Calculated properties

formula	space group	system	experiment	method	remark	calculated smallest valence-to-conduction band gap at the same k-point [eV]
W4Se3Te5	P3m1	+1.6% (0001) biaxial strain, out-of-plane dimension fixed	-	rev-vdW-DF2	-	0.710
InGaAl2O6	R3	-	-	PBE0@PBE	-	5.480
ZrIn2PbO6	R32	at 4.5 GPa	-	HSE06@PBE	-	3.460
Ge7Si	C2/m	(001) in-plane biaxial strain of +1%	-	GGA-PBE	doubtful: the gap is so narrow that the bands may be crossed or inverted	0.113
SnSi3CGe3	Cm	+3% (001) biaxial strain, out-of-plane dimension fixed	-	B3PW91	-	0.934
BaAl2HfO6	I-42m	-	-	PBE0@PBE	-	5.859
GeSi5	I-4m2	at 4 GPa	-	PBE0@PBE	-	1.696
Ga6TeS2Se3	P321	-	-	PBE+D3(BJ)	-	1.023
ZrAl2ZnN4	Pm	-	-	RPBE	-	2.533
ZnMg2O3	P-3m1	-1.2% strain applied along the [0001] axis	-	GW (G0W0 from PBE)	-	4.893
cryolite-type ScNa3Cl6	-	(001) in-plane biaxial strain of -2.4%	-	AM05	-	3.989
BN	F-43m	-	BN (hexagonal (layered), P63/mmc): smallest direct gap = 6.42 eV (film, 300 K, photocurrent excitation spectroscopy)	GGA-PBE	-	8.816
Pb2SeTe	R-3m	-	PbSe0.5Te0.5 (alloy, Fm-3m): band gap = 0.3 eV (300 K, optical gap)	PBEsol0	-	1.194
γ-silicon nitride	Fd-3m	+2.4% (001) biaxial strain, out-of-plane dimension fixed	unstrained Si3N4 (Fd-3m): band gap = 5.05 eV	GGA-PBEsol	-	2.935
ideal beta-cristobalite germania	Fd-3m	-	GeO2 (rutile, P42/mnm): band gap = 4.68 eV	r2SCANh	-	4.201
spinel cadmium indium selenide	-	-	CdIn2Se4 (pseudocubic, P-42m): smallest direct gap = 1.72 eV (300 K, optical)	B3LYP	doubtful: the step to a band edge, which was taken from another method's bands, may not hold here	1.266
In3P2As	P3m1	(0001) in-plane biaxial strain of -1%	-	r²SCAN	-	0.807
GaInP2	P3m1	(0001) in-plane biaxial strain of +1.6%	unstrained Ga0.5In0.5P (alloy, F-43m): band gap = 1.9 eV (298 K, direct, random alloy (disordered Ga/In))	GGA-PBEsol	-	0.489
titania	P42/nmc	-	TiO2 (anatase, I41/amd): smallest direct gap = 3.5 eV	r2SCANh	-	3.781
silver(I) carbonate	C2/m	lattice fixed to that of Na2CO3	-	mBJ	-	2.624
In3BN4	P3m1	-	-	GGA-PBE	doubtful: the gap is so narrow that the bands may be crossed or inverted	0.055
zincblende zinc telluride	-	at 1 GPa	ZnTe (F-43m) at ambient pressure: band gap = 2.28 eV (298 K)	r²SCAN	-	1.963
cubic cesium silver antimony chloride	-	+2% (110) biaxial strain, out-of-plane dimension fixed	-	HSE06@PBE	-	3.299
orthorhombic iron(II) disulfide	-	-0.8% strain applied along the [001] axis	-	PW91	-	1.345
Zn3CdS4	P3m1	(0001) in-plane biaxial strain of +3%	Cd0.25Zn0.75S (alloy, P63mc): band gap = 3.2 eV (film, optical absorption)	PBE0@PBE	-	3.304
B4P3N	P-43m	-	-	GGA-PBE	-	0.601
ZrHfSn2O6	Fm-3m	-	-	HSE06@PBE	-	2.735
Ge2As2STe4	Cm	-	-	GGA-PBE	-	0.179
Zn2Cd2Se3Te	P3m1	-	-	GGA-PBEsol	-	0.455
AlGaSb2	P3m1	-	-	GGA-PBEsol	doubtful: the gap is so narrow that the bands may be crossed or inverted	0.144
Ge3SSeTe	P3m1	lattice fixed to that of Sn3SSeTe	-	GGA-PBEsol	-	0.779
MgSn3O4	-	freestanding sheet	-	RPBE+D3(BJ)	-	2.809